Calculated properties

Ba2 Cu1 Pt1 (R3m, #160) (-0.75% biaxial strain in the (0001) plane) was studied in r²SCAN+SOC, where its N(E) within ~0.2 eV of E_F equals 0.866 states/eV per atom, its average Fermi velocity equals 3.168 10⁵ m/s, its strain-induced change in total energy equals 1.067 meV per atom and its average in-plane stress (tensile positive) equals -0.572 GPa. Within GGA-PBEsol, ScMnGe (P4/nmm) is found to have a N(E) within ~0.2 eV of E_F of 0.678 states/eV per atom, a spin polarisation of the electronic states near the Fermi level of -17.83 %, a largest atomic spin magnetic moment of 2.125 Bohr magnetons, a magnetocrystalline anisotropy energy (MAE, easy axis positive) of 0.140 meV per atom, a MCA energy density (+ easy axis, − easy plane) of 1.393 MJ/m³ and an orbital part of the moment on the most strongly magnetic element of 0.015 Bohr magnetons. Fe5 Pt4 (I4/mmm, #139) (no spin) was studied in GGA-PBEsol, where its volume per atom equals 12.2 Å^3/atom. rhombohedral Sb2Te3 (R-3m) was studied in HSE06+D3, where its unit-cell edge length a equals 4.262 Å, its lattice parameter c equals 30.62 Å, its density equals 6.478 g cm⁻³, its ⟨d_NN⟩ equals 3.015 Å, its shortest Te–neighbor distance in the first coordination shell equals 2.981 Å and its maximum distance from Te to its first-shell neighbors equals 3.148 Å. Experiment gives it a = 4.25, c = 30.4 Å (tetradymite type, hexagonal axes) and a density of 6.5 g/cm³ (300 K). Cl2 Rb1 (I4/mmm, #139) (+1.5% biaxial strain in the (110) plane) was studied in r²SCAN+D3(BJ), where its m_e* equals 1.46 mₑ. Within r²SCAN+rVV10, CIN (P4/nmm) is found to have a hole effective mass m_h* harmonically averaged over directions of 1.482 mₑ. Ti5Co4Pt (P4/mmm) was studied in r²SCAN, where its N(E) within ~0.2 eV of E_F equals 0.745 states/eV per atom, its spin polarisation of the electronic states near the Fermi level equals 34.55 % and its largest atomic spin magnetic moment equals 1.470 Bohr magnetons. Ca4 O11 Zr4 (Amm2, #38) was studied in MACE-MPA-0 (machine-learned potential), where its bulk modulus K equals 114 GPa. Within r²SCAN, YMnC2 (Cmcm) (spins up-up-down-down) (remark: doubtful) is found to have a ΔE vs. the calculation with initially parallel spins of 112.7 meV per Mn atom. C₈H₂₆Al₂N₄ (P1̄, #2) was studied in G0W0+BSE, where its binding energy E_b of the lowest-energy direct exciton equals 1.224 eV, its E_opt (first bright exciton) equals 5.098 eV and its refractive index at 589 nm including excitonic effects equals 1.664. Co1 Pd7 (Fm3̄m, #225) was studied in r²SCAN+rVV10, where its N(E) within ~0.2 eV of E_F equals 0.944 states/eV per atom, its spin polarisation of the electronic states near the Fermi level equals -51.37 % and its largest atomic spin magnetic moment equals 2.369 Bohr magnetons. Within r²SCAN, Co1 Fe1 Zn1 (P6₃/mmc, #194) (on the lattice of FeCoSi) is found to have a ⟨d_NN⟩ of 2.341 Å and an average Zn-site bond length (11 nearest neighbors) of 2.483 Å. Within LDA, WTe3 (Cmcm) is found to have a N(E) within ~0.2 eV of E_F of 0.403 states/eV per atom. R-phase NiTi (P3̄, #147) (+0.5% uniaxial strain along [0001]) was studied in GGA-PBEsol, where its N(E) within ~0.4 eV of E_F equals 1.181 states/eV per atom, its strain-induced change in total energy equals 0.107 meV per atom and its uniaxial tensile stress (negative in compression) equals 0.485 GPa. Within r²SCAN, La4Ag2MgGa (R-3m) is found to have a volume per atom of 28.5 Å^3/atom. As4 Te3 (R3̄m, #166) was studied in r²SCAN+D3(BJ), where its N(E) within ~0.4 eV of E_F equals 0.195 states/eV per atom. Within r²SCAN, corundum-type V2O3 (R-3c) (-1% biaxial strain in the (11-20) plane) is found to have a net magnetization of 0.80 μB/atom. NaHSe (P4mm) was studied in N12, where its median photon energy of the optical transitions equals 6.503 eV. C₂H₂N₂O (Pnma, #62) was studied in HSE06+D3, where its unit-cell edge length a equals 8.368 Å, its lattice parameter c equals 7.156 Å, its density equals 1.452 g cm⁻³, its ⟨d_NN⟩ equals 1.116 Å, its shortest C–neighbor distance in the first coordination shell equals 1.150 Å and its maximum distance from C to its first-shell neighbors equals 1.476 Å. As measured, it has a = 8.519, b = 5.427, c = 7.235 Å (single crystal, 293 K, single-crystal X-ray diffraction, on the paper's own axes). Within Stillinger-Weber (force field), Hg4 Se2 Te5 Zn3 (R3m, #160) (+3% shear strain between [1-100] and [0001]) is found to have a strain-induced change in total energy of 1.392 meV per atom and a tangential stress of 0.503 GPa. Mg2AlBiO6 (R3) (+1.6% biaxial strain in the (0001) plane) was studied in MACE-MPA-0 (machine-learned potential), where its strain-induced change in total energy equals 5.739 meV per atom and its average in-plane stress (tensile positive) equals 5.088 GPa. Within r²SCAN+rVV10, Pd3 Pt2 Si4 (P3m1, #156) is found to have a formation energy per atom of -0.37 eV atom⁻¹. Within PBEsol+SOC, Hf1 Mn2 O8 W1 (Cmmm, #65) is found to have a largest atomic spin magnetic moment of 3.569 Bohr magnetons and a highest atom-resolved orbital moment m_L in absolute value of 0.036 Bohr magnetons. Cr5 Nb6 Ni1 (Immm, #71) was studied in r²SCAN, where its unit-cell edge length a equals 4.369 Å, its unit-cell parameter b equals 6.164 Å, its lattice parameter c equals 13.04 Å, its density equals 8.285 g cm⁻³, its ⟨d_NN⟩ equals 2.655 Å and its shortest Ni–neighbor distance in the first coordination shell equals 2.692 Å. Within WC, Ge2 O6 Sr1 Zn1 (R3̄, #148) is found to have a volume per atom of 13.5 Å^3/atom. Within HSE, Mo1 N5 Ti4 (I4/mmm, #139) is found to have a volume per atom of 9.4 Å^3/atom. AgAlS₂ (silver aluminum disulfide) (P4₂/m, #84) was studied in WC (remark: doubtful: it relaxed to a cell whose proportions differ from the given one's by over 8%), where its formation energy per atom equals -0.73 eV atom⁻¹. HfZrSi4C6 (Cm) (+1% biaxial strain in the (001) plane) was studied in HSE, where its calculated minimum vertical band gap equals 1.203 eV, its hole effective mass m_h* harmonically averaged over directions equals 0.890 mₑ, its strain-induced change in total energy equals 2.222 meV per atom and its average in-plane stress (tensile positive) equals 3.076 GPa. Co5 Ni4 (I4/mmm, #139) (+2.25% shear strain between [001] and [110]) was studied in PBEsol+DMFT, where its largest screened d-shell local moment in the paramagnetic phase equals 0.949 Bohr magnetons, its largest unscreened (instantaneous) d-shell local moment equals 1.653 Bohr magnetons and its mass enhancement m*/m equals 2.409. Within PET-OMat-S (machine-learned potential), Rh4Ir2In2BC (I4/mmm) is found to have a min. optical phonon freq. at Γ (imag. as negative) of 25.65 cm⁻¹. Co5 Si1 (P6̄2m, #189) was studied in GGA-PBEsol, where its formation energy per atom equals -0.22 eV atom⁻¹. Within GGA-PBEsol, Al1 Cr4 Mn1 (F4̄3m, #216) is found to have a formation energy per atom of 0.10 eV atom⁻¹.